Simulation summary

DFT-PBEsol gives NbHfLaO6 in P-31c a volume of 14 Å³/atom.
PBEsol+D3(BJ) predicts that beta1-AlCu3 in Fm-3m (+2% biaxial strain in the (111) plane) has a volume of 12 Å³/atom.
DFT-PBEsol gives PbHgMg2 in Fm-3m a volume of 23 Å³/atom.
PET-OMat-S (machine-learned potential) gives BeTe in F-43m (-1.5% uniaxial strain along [110]) a volume of 23 Å³/atom.
AM05 gives ZrCr2SiC4 in P3m1 a volume of 11 Å³/atom.
DFT-PBEsol predicts that Hg4Cd2STe5 in P3m1 (+1% uniaxial strain along [1-100]) has a volume of 33 Å³/atom.
rSCAN predicts that CaMg3 in Fm-3m has a volume of 26 Å³/atom.
DFT-PBEsol gives InRh4HfMg2 in P4/mmm a volume of 15 Å³/atom.
DFT (LDA) gives SnZnS2 in R3m a volume of 23 Å³/atom.
HISS predicts that Zn3MgSeTe2S in Pm has a volume of 26 Å³/atom.
DFT-PBEsol gives BiNi2 in Fd-3m a volume of 15 Å³/atom.
GFN1-xTB (tight binding) predicts that wurtzite SiC (-1.6% uniaxial strain along [1-100]) has a volume of 11 Å³/atom. Measurements on unstrained SiC (P63mc) find a volume of 10.34 Å³/atom (diffraction).
DFT-r2SCAN predicts that IrN2 in P21/c (+1.5% uniaxial strain along [100]) has a volume of 9 Å³/atom.
MACE-MPA-0 (machine-learned potential) predicts that LiSc2TaO6 in R3 (+0.75% biaxial strain in the (0001) plane) has a volume of 12 Å³/atom.
DFT-HSE06 predicts that Tl4Hg3CdCl4 in I-42m has a volume of 32 Å³/atom.
WC predicts that BiYNa2Te4 in P2/m has a volume of 32 Å³/atom.
PET-OMAD-S (machine-learned potential) gives ordered Sn0.375Si0.125Ge0.5 in Cm (at 1 GPa) a volume of 26 Å³/atom.
r²SCAN50 predicts that GaAlZn2Ag2Te6 in P1 has a volume of 30 Å³/atom.
DFT-PBEsol predicts that AlCuPdRh in F-43m (at 12 GPa) has a volume of 12 Å³/atom.
PET-OMAD-S+D3(BJ) (machine-learned potential) gives ordered Cd0.2Mg0.8O in I-4m2 a volume of 12 Å³/atom.
OFR2 gives InIr2Hf in I4/mmm a volume of 17 Å³/atom.
LAK predicts that AlGaMgSe3Te in P1 has a volume of 28 Å³/atom.
DFT-r2SCAN gives Co4RhZr in F-43m a volume of 13 Å³/atom.
DFT (LDA) gives Nb4N4SO3 in P1 a volume of 11 Å³/atom.
r²SCAN+D3(BJ)-ATM gives GaIn3AsSb3 in Pm a volume of 32 Å³/atom.
r²SCAN+rVV10 predicts that Lu2OSeF2 in R-3m has a volume of 15 Å³/atom.
OFR2 gives Hg3SeTe2 in P3m1 a volume of 33 Å³/atom.
SevenNet-0 (machine-learned potential) gives Ba2Mg3Si in R-3m a volume of 30 Å³/atom.
PET-OMAD-S (machine-learned potential) predicts that Al2Ta3ZrC2 in P3m1 has a volume of 15 Å³/atom.
DFT-HSE06 gives AlRh2Ta in Fm-3m a volume of 15 Å³/atom.
SCAN+rVV10 predicts that wurtzite ZnTe has a volume of 28 Å³/atom. In the lab, it shows a volume of 27.59 Å³/atom (diffraction).
DFT-PBEsol gives GaBiSbInO6 in R3 (at 2 GPa) a volume of 13 Å³/atom.